ScLuS<sub>2</sub> in P4/mmm / r²SCAN / average volume per atom: 18.6 Å³/atom
VTiNbTaSe<sub>8</sub> in P-1 / PET-OMat-S (machine-learned potential) / average volume per atom: 21.9 Å³/atom
Nb<sub>2</sub>Se<sub>3</sub> in P2<sub>1</sub>/m / PET-MAD-S 1.6 (machine-learned potential) / average volume per atom: 20.9 Å³/atom; vs lab value: volume 20.02 Å³/atom (diffraction)
Ge<sub>2</sub>Si in Imma / r²SCAN / average volume per atom: 21.8 Å³/atom
V<sub>2</sub>CaO<sub>6</sub> in C2/m / PET-MAD-S 1.6 (machine-learned potential) / average volume per atom: 15.4 Å³/atom
AlTaO4 in I41md / PET-OMAD-S (machine-learned potential) / average volume per atom: 10.3 Å³/atom; vs lab value: AlTaO4 (C2/m): volume 11.73 Å³/atom (diffraction)
PTaO<sub>2</sub>Se<sub>2</sub> in Pm / PBEsol / average volume per atom: 19.4 Å³/atom
WC-type MoC / PET-MAD-S 1.6 (machine-learned potential) / average volume per atom: 10.4 Å³/atom
Zn<sub>4</sub>CdMgO<sub>6</sub> in P3m1 / SevenNet-0 (machine-learned potential) / average volume per atom: 13.1 Å³/atom
HfTiO4 in Pmmm / MACE-MPA-0+D3(BJ) (machine-learned potential) / average volume per atom: 11.6 Å³/atom
Si2C in C2221 / PET-OMAD-S (machine-learned potential) / average volume per atom: 12.1 Å³/atom
AlGaAs2 in P3m1 / PBE / average volume per atom: 23.6 Å³/atom
Cu in Fm-3m / PBEsol / average volume per atom: 11.4 Å³/atom; vs lab value: volume 11.79 Å³/atom (293 K, diffraction)
cubic NbKO<sub>3</sub> / rev-vdW-DF2 / average volume per atom: 13.0 Å³/atom; vs lab value: NbKO3 (P4mm): volume 12.98 Å³/atom (diffraction)
Nb<sub>2</sub>V<sub>3</sub>TaN<sub>6</sub> in P-6 / PET-OMat-S (machine-learned potential) / average volume per atom: 10.7 Å³/atom
VS in Pnma / PBE / average volume per atom: 13.6 Å³/atom; vs lab value: volume 14.11 Å³/atom (diffraction)
FeNi<sub>3</sub> in I4/mmm / LDA / average volume per atom: 10.2 Å³/atom; vs lab value: FeNi3 (Pm-3m): volume 11.14 Å³/atom (diffraction)
ordered NiSi<sub>0.75</sub>Ge<sub>0.25</sub> in Pm / PBE / average volume per atom: 12.6 Å³/atom
BN in F-43m / r²SCAN / average volume per atom: 5.9 Å³/atom; vs lab value: volume 5.91 Å³/atom (diffraction)
Mg5ZnO6 in C2/m / PBE / average volume per atom: 9.7 Å³/atom
TiZrMoHfO<sub>8</sub> in P2 / PET-OMat-S (machine-learned potential) / average volume per atom: 13.5 Å³/atom
V<sub>2</sub>ZnCdO<sub>7</sub> in C2 / PBE / average volume per atom: 13.5 Å³/atom
ZnSiO<sub>3</sub> in C2/m / LDA / average volume per atom: 9.2 Å³/atom; vs lab value: ZnSiO3 (C2/c): volume 11.05 Å³/atom (diffraction)
Zn<sub>4</sub>Se<sub>2</sub>STe in Pm / PBEsol / average volume per atom: 22.9 Å³/atom
TlBiSeTe in R3m / LDA / average volume per atom: 29.9 Å³/atom
SnAgLiAs<sub>2</sub> in P-4m2 / PET-OMat-S (machine-learned potential) / average volume per atom: 23.8 Å³/atom
C49 ZrSi<sub>2</sub> / PET-OMAD-S (machine-learned potential) / average volume per atom: 16.3 Å³/atom; vs lab value: volume 16.79 Å³/atom (diffraction)
MgH<sub>4</sub>ZnO<sub>4</sub> in P2/m / MACE-MPA-0+D3(BJ) (machine-learned potential) / average volume per atom: 8.1 Å³/atom
Ni<sub>5</sub>CoFePt in Immm / PBEsol / average volume per atom: 11.2 Å³/atom
Al<sub>5</sub>SbP<sub>3</sub>As in P1 / PBE / average volume per atom: 23.0 Å³/atom
CdTl2In2As4Se in R3m / PBE / average volume per atom: 30.7 Å³/atom
SnSi3 in P2/m / r²SCAN / average volume per atom: 23.3 Å³/atom